| formula | space group | case | theory | remark | calculated band gap [eV] | lab value |
|---|---|---|---|---|---|---|
| VCr<sub>2</sub>O<sub>6</sub> | Cmmm, #65 | - | DFT-PBEsol | - | 0.00 | - |
| Zn2SnGeO6 | R3 | +3% biaxial strain in the (10-10) plane, other dimensions held | DFT-PBE | - | 0.71 | - |
| ScB<sub>5</sub>N<sub>6</sub> | P-62m, #189 | - | DFT-HSE06 | - | 3.76 | - |
| TiMoRu2 | P4/mmm | on the lattice of TiNbRu2 | PBE+SOC | - | 0.00 | - |
| Pd3Co5Si8 | Cm | +3% uniaxial strain along [100] | DFT-PBE | - | 0.00 | - |
| Sn2Si3 | Cm | +2% biaxial strain in the (001) plane, other dimensions held | SCAN | - | 0.15 | - |
| SiGe5N8 | I-4 | -2% biaxial strain in the (001) plane | DFT-r2SCAN | - | 2.66 | - |
| Sn<sub>2</sub>SSe<sub>2</sub>Te | P3m1, #156 | - | PBEsol+D3(BJ) | - | 0.00 | - |
| Ba<sub>3</sub>ZrHf<sub>2</sub>O<sub>9</sub> | Cmmm, #65 | - | vdW-DF-cx | - | 3.33 | - |
| ScLaBiFeO<sub>6</sub> | R3, #146 | - | r2SCAN+rVV10 | not the ground state | 1.86 | - |
| MoWS2Se2 | P-6m2 | +1.5% biaxial strain in the (0001) plane | DFT (LDA) | - | 0.58 | MoWS2Se2 (alloy, P63/mmc): optical gap = 1.74 eV (nanostructure, UV-Vis absorbance) |
| TiGeCSi | P3m1, #156 | - | rev-vdW-DF2 | - | 0.00 | - |
| AgNiIn<sub>2</sub> | Pmm2, #25 | at 16 GPa | r2SCAN+rVV10 | - | 0.00 | - |
| BaSrZr<sub>2</sub>O<sub>6</sub> | Pmm2, #25 | +1.5% biaxial strain in the (001) plane | LAK | - | 3.81 | - |
| Mg<sub>3</sub>Zn<sub>2</sub>O<sub>5</sub> | C2/m, #12 | -0.8% biaxial strain in the (001) plane | DFT-PBE | - | 2.39 | - |
| SnSi<sub>3</sub>O<sub>8</sub> | C2/m, #12 | +2% biaxial strain in the (010) plane, other dimensions held | GLLB-SC | - | 5.53 | - |
| ordered Cs0.5Na0.5Cl | R-3m, rhombohedral | biaxial ε∥ = +1.5%, (0001) plane | HSE06@PBE | - | 5.80 | - |
| SnGe | F222, #22 | - | SCAN | - | 0.00 | - |
| Ta<sub>2</sub>S<sub>5</sub> | C2/m, #12 | at 2 GPa | r2SCANh | - | 0.00 | - |
| HgSbNI<sub>2</sub> | Amm2, #38 | - | DFT (LDA) | - | 1.11 | - |
| Y<sub>6</sub>AlC<sub>2</sub>Pb | P4/mmm, #123 | -3% biaxial strain in the (001) plane, other dimensions held | DFT (LDA) | - | 0.00 | - |
| HfGeO4 | P-4m2 | - | DFT (LDA) | - | 1.15 | - |
| Hf<sub>2</sub>ZrTiO<sub>8</sub> | Pmm2, #25 | - | r2SCANh | - | 4.67 | - |
| WMoSeS<sub>2</sub>Te | - | free-standing 2D crystal | rSCAN | - | 1.58 | - |
| GaAlNP | P3m1, #156 | -3% uniaxial strain along [11-20] | DFT-PBE | - | 0.00 | - |
| Au2InScF6 | Fm-3m | on the lattice of Tl2InScF6 | DFT-r2SCAN | doubtful: the gap is so narrow that the bands may be crossed or inverted | 0.02 | - |
| Ta<sub>3</sub>TiB<sub>4</sub> | Pm-3m, #221 | - | rSCAN | - | 0.00 | - |
| Ti2Ta2NbCo5 | P4/mmm | +3% biaxial strain in the (110) plane, other dimensions held | WC | - | 0.00 | - |
| AlBN<sub>2</sub> | P-62m, #189 | - | DFT-r2SCAN | - | 3.17 | - |
| B<sub>4</sub>N<sub>3</sub>P | Cm, #8 | +3.6% shear strain between [010] and [100] | DFT-PBEsol | - | 1.06 | - |
| PbSrTi<sub>2</sub>O<sub>6</sub> | P4mm, #99 | -3% uniaxial strain along [110] | rVV10 | doubtful: it relaxed to a cell whose proportions differ from the given one's by over 8% | 1.72 | Pb0.5Sr0.5TiO3 (alloy): optical gap = 3.55 eV (film) |
| Sb<sub>2</sub>S<sub>2</sub>Te | I4/mmm, #139 | at 2 GPa | DFT-PBEsol | - | 0.00 | - |